| compound | space group | system | functional | remark | result | observed |
|---|---|---|---|---|---|---|
| C₂₈H₂₆N₄S₄ | #2 | at 1.5 GPa | r2SCAN+D3(BJ) | - | distance from S to its farthest first-shell neighbor 1.749 Å; relative volume change -9.536 % | - |
| Sn₅Ti₃ | #47 | - | r²SCAN | - | DOS near EF (about ±0.2 eV) 0.572 states/eV per atom | - |
| monoclinic benzene (C₆H₆) | - | +3% biaxial strain in the (001) plane, other dimensions held | optB88-vdW | doubtful | hole effective mass (harmonic mean over directions) 3.107 m₀ | - |
| Pt2Cu3Ga2 | R3m | +3% uniaxial strain along [0001], other dimensions held | r²SCAN | - | average distance from each atom to its closest neighbor 2.645 Å; shortest Ga–X distance (X in the first shell) 2.618 Å; distance from Ga to its farthest first-shell neighbor 2.785 Å | - |
| 36H-carborundum | - | -2.25% biaxial strain in the (0001) plane | MEAM (force field) | - | average volume per atom 10.0 Å3/atom | unstrained SiC (P3m1): volume 10.33 Å³/atom (diffraction) |
| monoclinic indium digermanate | - | - | r2SCAN-L | - | hole effective mass (harmonic mean over directions) 1.317 m₀ | - |
| cobalt metal (Co) | #213 | -3.6% biaxial strain in the (001) plane | HSE | - | theoretical band-gap energy 0.00 eV | unstrained Co (phase not stated): band gap 0 eV (a metal, no gap) |
| HfInTe₂ | #166 | - | PET-OMat-S (machine-learned potential) | - | formation enthalpy -0.53 eV atom⁻¹ | - |
| PtS₆SnTi | #156 | +1.6% biaxial strain in the (0001) plane, other dimensions held | r2SCAN+rVV10 | - | average distance from each atom to its closest neighbor 2.476 Å; shortest S–X distance (X in the first shell) 2.403 Å; distance from S to its farthest first-shell neighbor 2.558 Å | - |
| Cs2PdHgBr6 | I4/mmm | -3% uniaxial strain along [100], other dimensions held | HSE | - | theoretical band-gap energy 2.42 eV | - |
| Ga₂U | #191 | - | GGA-PBEsol | doubtful: the cell's symmetry or starting geometry may have kept it from a lower structure | average volume per atom 17.9 Å3/atom | volume 20.52 Å³/atom (diffraction) |
| SeSn₃Te₂ | #156 | P3m1 order with 33% unlike pairs | r²SCAN | - | average volume per atom 31.3 Å3/atom | - |